Calculated properties

GaSc₅Y₂N₈ [No. 123], +2% biaxial strain in (001), no Poisson relaxation; GGA-PBEsol (remark: doubtful: the gap is so narrow that the bands may be crossed or inverted); calculated band gap: 0.09 eV
SnAuCuPd [No. 25], -2.4% biaxial strain parallel to (100); GGA-PBE; electronic DOS in a window of about ±0.2 eV centered on the Fermi energy: 0.357 states/eV per atom; strain energy per atom: 9.621 meV/atom; direction-averaged in-plane stress σip (positive for tension): -4.126 GPa
NiPd [No. 227]; DFT-LDA; electronic DOS in a window of about ±0.4 eV centered on the Fermi energy: 1.525 states/eV per atom; spin polarisation near the Fermi level: -56.52 %; maximum local spin moment: 0.807 μB
ScSbTe₃ [No. 9]; GGA-PBE; reciprocal of the direction-averaged inverse hole effective mass: 0.469 m0
NbBaO₃ [No. 221], in the EuNbO₃ lattice; r²SCAN (remark: doubtful); electronic DOS in a window of about ±0.2 eV centered on the Fermi energy: 0.228 states/eV per atom
Nb₄HfN₅ [No. 139], uniaxial strain ∥ [001]: +0.75%; GGA-PBE; mean ε_trans: -0.107 %
lanthanum orthoferrite (LaFeO₃) [No. 167], NM calculation; GGA-PBEsol; cell volume per atom: 10.8 Å³/atom; vs measured: LaFeO3 (Pnma): volume = 12.10 Å³/atom (50 K, diffraction)
MnCd₃Te₄ [No. 25], +3% biaxial strain parallel to (001); DFT-LDA; net magnetic moment μ: 0.00 μB per atom
ordered W₀.₅Mo₀.₅ [No. 65], -2.4% biaxial strain parallel to (001); GGA-PBE; electronic DOS in a window of about ±0.2 eV centered on the Fermi energy: 0.556 states/eV per atom; strain energy per atom: 29.69 meV/atom; direction-averaged in-plane stress σip (positive for tension): -12.46 GPa
HfReS2Se2 [P3m1], on the lattice of MoReS2Se2; PBE+D3(BJ); electronic DOS g(EF): 0.818 states/eV per atom
AlGaS₃ [No. 167]; MACE-MPA-0 (machine-learned potential); second-order elastic constant C44: 21.97 GPa
GaYScN₃ [No. 156], in the ScInGaN₃ lattice; GW (G₀W₀@PBE); calculated minimum direct band gap: 2.528 eV
VHfN₂ [No. 47], -0.75% biaxial strain parallel to (001); GGA-PBE; cell volume per atom: 10.5 Å³/atom
ordered ZnSe₀.₅Te₀.₅ [No. 156], +1.5% [11-20]/[1-100] shear strain; GGA-PBE; frequency of the lowest Γ-point optical mode (negative values denote imaginary frequencies): 43.76 cm⁻¹
Na₃Cl₂Br [No. 187], -1.5% biaxial strain parallel to (0001); PW91; calculated minimum direct band gap: 3.952 eV
SnTiBa₂O₆ [No. 225]; GGA-PBEsol; frequency of the lowest Γ-point optical mode (negative values denote imaginary frequencies): 120.5 cm⁻¹; average high-frequency dielectric constant: 5.313; polarization-averaged long-wavelength refractive index: 2.305; ne − no: 0.000
HfZrS2Se2, sheet, -2% biaxial strain in its plane; GGA-PBEsol; strain energy per atom: 9.558 meV/atom; average in-plane stress σ2D (+ tensile, − compressive): -1.941 N/m
ordered In₀.₅Al₀.₅Bi [No. 115]; rSCAN; calculated band gap: 0.00 eV
Pd₄Se [No. 114], under uniaxial strain of +1.5% in the [001] direction, other dimensions fixed; r²SCAN; electronic DOS in a window of about ±0.2 eV centered on the Fermi energy: 0.470 states/eV per atom; strain energy per atom: 1.917 meV/atom; uniaxial stress (+ tensile, − compressive): 2.545 GPa
orthorhombic GeS [Pnma]; HSE; calculated band gap: 1.63 eV; vs measured: band gap = 1.8 eV (300 K)
boron phosphide (BP) [No. 194]; GGA-PBEsol; calculated band gap: 0.00 eV; vs measured: BP (F-43m): band gap = 2.0 eV (300 K)
GaBAs₂ [No. 115]; HSE; calculated band gap: 1.11 eV
SnGe3S4 [Pm], on the lattice of SnGe3Se4; rev-vdW-DF2 (remark: doubtful); reciprocal of the direction-averaged inverse hole effective mass: 0.716 m0
TiTa5Pt6 [P2/m], at 12 GPa; r2SCAN+rVV10; electronic DOS in a window of about ±0.4 eV centered on the Fermi energy: 0.548 states/eV per atom
Ge3Sn8C3 [Cm]; GGA-PBE; E_form: 0.71 eV per atom
GdFe4C4 [P42/n]; PBE+U; E_form: 0.05 eV per atom
Pb₄SSe₂Te [No. 12], uniaxial strain ∥ [010]: -1%; HSE; calculated minimum direct band gap: 0.831 eV
ZrSSe, nanosheet; revPBE; frequency of the lowest Γ-point optical mode (negative values denote imaginary frequencies): 54.37 cm⁻¹
CsPbBr3 [Pm-3m], on the lattice of CsHgBr3; GGA-PBEsol; average electron effective mass: 0.09 m0
6H-ZnSe [P63mc], +1.5% uniaxial strain along [1-100]; Stillinger-Weber (force field); cell volume per atom: 22.9 Å³/atom; vs measured: unstrained ZnSe (F-43m): volume = 22.76 Å³/atom (diffraction)
ScLiAg₂Cl₆ [No. 225]; r²SCAN; average electron effective mass: 0.39 m0
NbTaC2 [P4/mmm]; optB86b-vdW; cell volume per atom: 11.2 Å³/atom